Computed values

| crystal | symmetry | system | theory | remark | result | experiment |
|---|---|---|---|---|---|---|
| Hg2Cd3S4Se | R3m | +1% biaxial strain in the (0001) plane | Stillinger-Weber (force field) | - | volume 26 Å³ per atom | - |
| monoclinic Cd2 Hg3 S1 Te4 | Cm | -2.4% strain along [010], no Poisson relaxation | PBEsol | without LO-TO splitting | highest Γ-point phonon frequency 265 1/cm | - |
| rhombohedral C1 Cd1 Hf2 | R3m | - | PBEsol | - | near-Fermi-level density of states (DOS, window half-width ≈ 0.2 eV) 0.578 states/eV per atom; Fermi-surface average of v_F 3.379 10⁵ m/s | - |
| hexagonal La1 Sc2 Si6 | P6/mmm | - | PET-OMat-S (machine-learned potential) | - | elastic tensor component C44 41.66 GPa; Poisson's ratio from the Hill-averaged bulk and shear moduli 0.413; polycrystalline longitudinal sound velocity 5.068 km/s; transverse wave speed c_T in a polycrystalline solid 1.954 km/s; Debye temperature from elastic constants 248.7 K | - |
| trigonal Ge5 Sn1 | P3m1 | - | PBEsol | - | computed bandgap energy 0.0 eV | - |
| trigonal Hf1 Se2 Te2 Ti1 | P3m1 | with the lattice vectors of HfZrSe2Te2 | rVV10 | without LO-TO splitting | highest Γ-point phonon frequency 245 1/cm | - |
| AuCl | I41/amd | +1.5% biaxial strain in the (001) plane | PBEsol | without LO-TO splitting | highest Γ-point phonon frequency 337 1/cm | - |
| hexagonal Ni1 Sn1 | P63/mmc | - | r²SCAN+rVV10 | - | volume 17 Å³ per atom | volume 18.18 Å³/atom (diffraction) |
| trigonal Ca1 Mg2 S3 | P-3m1 | - | LDA | - | hole conductivity effective mass (directional harmonic mean) 0.497 m_0 | - |
| alpha-quartz SiO2 | P3221 | under 8 GPa pressure | PBEsol | - | volume 11 Å³ per atom | SiO2 (P3221) at ambient pressure: volume 12.56 Å³/atom (diffraction) |
| tetragonal Ca1 Mg1 Se2 | P4/mmm | - | PBEsol | - | elastic tensor component C13 24.99 GPa; elastic tensor component C33 122.4 GPa; elastic tensor component C44 30.67 GPa; Poisson's ratio from the Hill-averaged bulk and shear moduli 0.232; polycrystalline longitudinal sound velocity 5.165 km/s; transverse wave speed c_T in a polycrystalline solid 3.052 km/s | - |
| In2Ga2AsSb3 | P-4m2 | on the lattice of In2Al2AsSb3 | HSE06 | without LO-TO splitting | highest Γ-point phonon frequency 221 1/cm | - |
| hexagonal Cu1 Lu1 Si1 | P63mc | - | PET-MAD-S 1.6 (machine-learned potential) | doubtful | E_form -0.7 eV per atom | - |
| beta-Ti3Au | Pm-3n | - | r²SCAN | - | electron-phonon coupling strength λ 0.415; mean free path of electrons at 300 K 3.363 nm | - |
| PtTe5 | Cmmm | - | optB88-vdW | - | lowest zone-centre optic mode frequency (negative when imaginary) 35.90 1/cm | - |
| trigonal Se1 Ta1 Te3 Zr1 | P3m1 | -0.5% (0001) biaxial strain | vdW-DF3-opt2 | - | volume 27 Å³ per atom | - |